Computed values

MgCdZn2Te4 (Pm)
functional: MACE-MPA-0+D3(BJ) (machine-learned potential)
Hill shear modulus: 15.34 GPa
VRH-averaged elastic modulus E: 41.34 GPa

SiGe (No. 156)
functional: Tersoff (force field)
Hill shear modulus: 56.43 GPa
VRH-averaged elastic modulus E: 139.0 GPa
elastic tensor component C11: 165.9 GPa
elastic tensor component C12: 53.30 GPa
elastic tensor component C13: 40.33 GPa
elastic tensor component C33: 176.9 GPa

Sr₃NbHf₂O₉ (No. 123)
functional: SevenNet-l3i5 (machine-learned potential)
Hill shear modulus: 80.63 GPa
VRH-averaged elastic modulus E: 208.2 GPa
elastic tensor component C11: 332.7 GPa
elastic tensor component C12: 86.13 GPa
elastic tensor component C13: 85.66 GPa
elastic tensor component C33: 314.3 GPa

Mg2PdZn (P4/mmm)
functional: PET-OMat-S (machine-learned potential)
Hill shear modulus: 27.26 GPa
VRH-averaged elastic modulus E: 71.71 GPa
elastic tensor component C11: 78.67 GPa
elastic tensor component C12: 62.17 GPa
elastic tensor component C13: 56.69 GPa
elastic tensor component C33: 75.33 GPa

LaBiAl₂O₆ (No. 123)
functional: MACE-MPA-0 (machine-learned potential)
Hill shear modulus: 113.7 GPa
VRH-averaged elastic modulus E: 286.2 GPa
elastic tensor component C11: 316.1 GPa
elastic tensor component C12: 137.1 GPa
elastic tensor component C13: 137.7 GPa
elastic tensor component C33: 316.5 GPa

Sc₃Ga₂Al₃N₈ (No. 156)
functional: PET-MAD-S 1.6 (machine-learned potential)
Hill shear modulus: 72.64 GPa
VRH-averaged elastic modulus E: 191.1 GPa
elastic tensor component C11: 290.2 GPa
elastic tensor component C12: 112.4 GPa
elastic tensor component C13: 118.0 GPa
elastic tensor component C33: 277.6 GPa

Ba₃Ti₂SnO₉ (No. 25)
functional: rigid-ion Morse (force field)
remark: doubtful
Hill shear modulus: 90.72 GPa
VRH-averaged elastic modulus E: 228.7 GPa
Poisson's ratio νH in the Hill approximation: 0.261
longitudinal sound velocity vl (polycrystalline): 6.595 km/s
polycrystalline transverse sound velocity: 3.753 km/s
Debye characteristic temperature from elastic data: 525.0 K

wurtzite InN (P63mc)
functional: PBEsol
Hill shear modulus: 53.67 GPa
VRH-averaged elastic modulus E: 142.2 GPa
elastic tensor component C11: 213.9 GPa
elastic tensor component C12: 106.7 GPa
elastic tensor component C13: 88.27 GPa
elastic tensor component C33: 221.8 GPa
lab value: C12 104 GPa (298 K); InN (P63mc): C11 225 GPa (film, grazing-incidence inelastic x-ray scattering), C13 108 GPa (film, grazing-incidence inelastic x-ray scattering), C33 265 GPa (film, grazing-incidence inelastic x-ray scattering)

NaGaSTe (R3m)
functional: PET-MAD-S 1.6+D3(BJ) (machine-learned potential)
Hill shear modulus: 6.21 GPa
VRH-averaged elastic modulus E: 17.38 GPa
elastic tensor component C11: 49.28 GPa
elastic tensor component C12: 25.57 GPa
elastic tensor component C13: 17.13 GPa
elastic tensor component C33: 43.51 GPa

ZrSnGe₂O₈ (No. 10)
functional: SevenNet-0 (machine-learned potential)
Hill shear modulus: 97.27 GPa
VRH-averaged elastic modulus E: 250.4 GPa

Al3GaSb2As2 (Pmm2)
functional: SevenNet-l3i5 (machine-learned potential)
Hill shear modulus: 23.25 GPa
VRH-averaged elastic modulus E: 61.33 GPa
Poisson's ratio νH in the Hill approximation: 0.319
empirically predicted hardness HV: 3.511 GPa
longitudinal sound velocity vl (polycrystalline): 4.577 km/s
polycrystalline transverse sound velocity: 2.361 km/s

HfTi₂NbSi₈ (No. 6)
functional: PET-OMAD-S (machine-learned potential)
Hill shear modulus: 92.88 GPa
VRH-averaged elastic modulus E: 227.5 GPa
Poisson's ratio νH in the Hill approximation: 0.225
longitudinal sound velocity vl (polycrystalline): 6.824 km/s
polycrystalline transverse sound velocity: 4.066 km/s
Debye characteristic temperature from elastic data: 548.5 K

Y2Lu5GaN8 (P4/mmm)
functional: PBEsol
Hill shear modulus: 134.0 GPa
VRH-averaged elastic modulus E: 321.6 GPa
elastic tensor component C11: 360.9 GPa
elastic tensor component C12: 79.91 GPa
elastic tensor component C13: 90.83 GPa
elastic tensor component C33: 362.1 GPa

LiBiSn₂O₆ (No. 123)
functional: SevenNet-0+D3(BJ) (machine-learned potential)
Hill shear modulus: 75.37 GPa
VRH-averaged elastic modulus E: 195.3 GPa
elastic tensor component C11: 289.8 GPa
elastic tensor component C12: 72.03 GPa
elastic tensor component C13: 98.81 GPa
elastic tensor component C33: 317.2 GPa

NiCu2Al5 (Pmm2)
functional: EAM (force field)
remark: doubtful: it relaxed to a cell whose proportions differ from the given one's by over 8%
Hill shear modulus: 32.14 GPa
VRH-averaged elastic modulus E: 86.63 GPa

MgAg₂Cd (No. 225)
functional: MACE-MPA-0 (machine-learned potential)
Hill shear modulus: 16.36 GPa
VRH-averaged elastic modulus E: 45.24 GPa
elastic tensor component C11: 67.65 GPa
elastic tensor component C12: 62.45 GPa
elastic tensor component C44: 42.87 GPa
Poisson's ratio νH in the Hill approximation: 0.383